How well do first-principles methods describe CaCu5-type ThNi5?

### Lattice constant a
| source | value | notes |
|---|---|---|
| DFT (PBEsol) | 4.87 Å | calculated |
| measured | 4.921 Å | CaCu5 type, X-ray diffraction |
| measured | 4.926 Å | diffraction |

### Debye temperature
| source | value | notes |
|---|---|---|
| DFT (r2SCAN) | 360 K | calculated |
| PET-OMat-S (machine-learned potential) | 354.5 K | calculated |
| measured | 365.5 K | Haucke compound, polycrystal, calorimetric, low-temperature calorimetry |

### Lattice constant c
| source | value | notes |
|---|---|---|
| DFT (PBEsol) | 3.935 Å | calculated |
| measured | 3.99 Å | Zn5Ca type |
| measured | 4 Å | D2d |
| measured | 3.985 Å | diffraction |

### Volume
| source | value | notes |
|---|---|---|
| DFT (PBEsol) | 13.47 Å³/atom | calculated |
| DFT (r2SCAN) | 13.72 Å³/atom | calculated |
| MACE-MPA-0 (machine-learned potential) | 14.08 Å³/atom | calculated |
| DFT (PBE) | 14.11 Å³/atom | calculated |
| PET-OMat-S (machine-learned potential) | 13.94 Å³/atom | calculated |
| measured | 13.96 Å³/atom | diffraction |

### Formation energy
| source | value | notes |
|---|---|---|
| DFT (r2SCAN) | -0.363 eV/atom | calculated |
| DFT (PBEsol) | -0.408 eV/atom | calculated |
| DFT (PBE) | -0.409 eV/atom | calculated |
| PET-OMat-S (machine-learned potential) | -0.407 eV/atom | calculated |
| measured | -209 kJ/mol, or -0.361 eV per atom | formation enthalpy, give or take 0.02, by direct synthesis calorimetry |
| measured | -208.8 kJ/mol, or -0.3607 eV/atom | formation enthalpy, high-temperature direct synthesis calorimetry |

### Band gap
| source | value | notes |
|---|---|---|
| DFT (r2SCAN) | 0.00 eV | calculated |
| optB86b-vdW | 0.00 eV | calculated |
| DFT (LDA) | 0.00 eV | calculated |
| DFT (PBEsol) | 0.00 eV | calculated |
| DFT (PBE) | 0.00 eV | calculated |
| measured | 0 eV | Haucke compound, a metal, no gap |